Q: What does rev-vdW-DF2 give for hexagonal AsNaSn [P63mc]?
A: The theoretical energy band gap is 0.16 eV.
Measurements on it find a band gap of 0.65 eV (powder, diffuse reflectance).